DFT results

| formula | space group | case | experiment | method | V/N [Å^3/atom] |
|---|---|---|---|---|---|
| Al₈CoTi₂ | P4/mmm | - | - | DFT (LDA) | 15 |
| AuCu₃Sn₂ | P3̄m1 | - | - | HISS | 17 |
| CaLaNO | R3m | - | - | DFT (r2SCAN) | 17 |
| Rb2NaP | P63/mmc | +0.75% biaxial strain in the (0001) plane | - | DFT (r2SCAN) | 34 |
| CdB2PbO6 | R-3 | - | - | DFT (r2SCAN) | 11 |
| Ti2Pt2S6TeSe | Cm | - | - | HSE06+D3(BJ) | 19 |
| Ti2Se | P63/mmc | - | Ti2Se (Pnnm): volume = 16.46 Å³/atom (diffraction) | DFT (LDA) | 16 |
| LuAgSSe | R-3m | - | - | DFT (PBEsol) | 22 |
| HgLaMg₂P₃ | P6₃/mmc | -1.2% uniaxial strain along [11-20] | - | DFT (r2SCAN) | 24 |
| BiGa₂InP₂ | Cm | - | - | PET-OMAD-S (machine-learned potential) | 25 |
| Ca₃SnTe₄ | Pm3̄m | - | - | DFT (LDA) | 30 |
| As₂STe₂ | R3̄m | - | - | rVV10 | 27 |
| AgInSc | Pm | - | - | PET-OMat-S (machine-learned potential) | 21 |
| ordered In₀.₂Al₀.₈As₀.₂Sb₀.₈ | R3m | - | - | PET-OMAD-S (machine-learned potential) | 29 |
| CSi₃ | P6̄m2 | - | - | MEAM (force field) | 15 |
| MgPb₂Se₅Sn₂ | R3m | - | - | rMS-RPBEl | 27 |
| MoBiAs | Cmc21 | - | - | r2SCAN+rVV10 | 21 |
| Sr3Bi2Se6 | R-3m | -1% uniaxial strain along [1-100] | - | rVV10 | 31 |
| delafossite silver indium oxide | R3̄m | +1.2% uniaxial strain along [1-100] | unstrained AgInO2 (R-3m): volume = 14.63 Å³/atom (diffraction) | DFT (PBEsol) | 15 |
| GeO₈Ti₃ | P2/m | - | - | DFT (r2SCAN) | 10 |
| Se₄Sn₂Te₂Zr | P3m1 | - | - | rVV10 | 29 |
| NiAs-type titanium arsenide | - | - | - | PET-OMAD-S (machine-learned potential) | 17 |
| 4H-SnS2 | P63mc | +3% biaxial strain in the (0001) plane | - | rev-vdW-DF2 | 24 |
| ordered LiIn₀.₅Al₀.₅Se₀.₅S₁.₅ | P1 | -1.6% biaxial strain in the (001) plane | - | DFT (PBEsol) | 21 |
| quartz (silica) | P3₂21 | +0.5% uniaxial strain along [0001] | unstrained SiO2 (P3221): volume = 12.55 Å³/atom (diffraction) | DFT (r2SCAN) | 13 |
| AgC₂Li | P6̄m2 | - | - | hybrid DFT (HSE06) | 17 |
| S₂Sb | C2/m | - | - | HSE06+D3(BJ) | 22 |
| Ni₂RhSc | P4/mmm | - | - | DFT (PBEsol) | 13 |
| luzonite Ga₀.₇₅Al₀.₂₅As | P4̄3m | - | - | PBEsol+SOC | 23 |
| tetradymite-type Bi2Te2Se | R-3m | - | - | rVV10 | 34 |
| Al4NP2As | Pmm2 | +1% uniaxial strain along [001] | - | DFT (r2SCAN) | 18 |
| HRhS₂ | Pmn2₁ | -2% biaxial strain in the (010) plane | - | HSE06+D3 | 16 |